Compound & Space group & Functional & Computed bandgap [eV] & experiment \\
\hline
WTeSe & P-3m1 & r²SCAN+D4 & 0.8 & - \\
BaCa$_4$Sb$_3$ & P-31m & DFT (PBE) & 0.4 & - \\
RbKI2 & Fm-3m & DD-RSH-CAM with spin-orbit coupling & 5.8 & - \\
H$_2$Si$_2$O$_3$ (hydridosilsesquioxane) & P321 & DD-r²SCANH & 10.9 & - \\
Ra2TeSe & R-3m & HSE06 hybrid DFT & 2.6 & - \\
pyrite-type PtP2 & Pa-3 & HSE06+D3 & 1.9 & - \\
ThRhSb & F-43m & HSE06 hybrid DFT & 1.2 & - \\
Ba(BrO3)2 & Fdd2 & DD-r²SCANH with spin-orbit coupling & 8.2 & - \\
NiHfF8 & C2/m & r²SCAN+rVV10 & 0.5 & - \\
NaAlSiO$_4$ & Pnma & r2SCAN meta-GGA & 6.0 & - \\
SrMo$_2$O$_5$(SeO$_3$)$_2$ & P-1 & evGW0 & 4.9 & - \\
sulvanite-type copper tantalum selenide & P-43m & r²SCAN+rVV10 & 1.7 & band gap = 2.43 eV (powder, optical absorption) \\
KLiPt & P4/nmm & HSE06 hybrid DFT & 1.2 & - \\
PbSbF$_9$ & R-3 & optB86b-vdW & 1.8 & - \\
BaCeN$_2$ & P6$_3$/mmc & HSE06 hybrid DFT & 1.5 & - \\
cubic perovskite cesium cadmium tribromide & - & HSE06 hybrid DFT & 1.9 & CsCdBr3 (P63/mmc): optical gap = 4.1 eV (experimental value quoted from earlier work) \\
Cs$_3$IrF$_6$ & P-1 & HSE06 hybrid DFT & 4.4 & - \\
hexagonal nickel monoselenide & - & r2SCAN meta-GGA & 0.2 & - \\
α-cesium hydrogen fluoride & I4/mcm & HSE06 hybrid DFT & 8.7 & - \\
K$_2$AgP & Cmcm & HSE06 hybrid DFT & 1.8 & - \\
La2BiO4Cl & P4/mmm & HSE06 hybrid DFT & 3.1 & - \\
Rb$_2$Li$_4$O$_3$ & I4/mmm & r²SCAN+rVV10 & 2.6 & - \\
LiSiBO4 & I-4 & GW (G0W0@r²SCAN) & 10.3 & - \\
calcite-type aluminium orthoborate & R-3c & DD-r²SCANH & 10.1 & - \\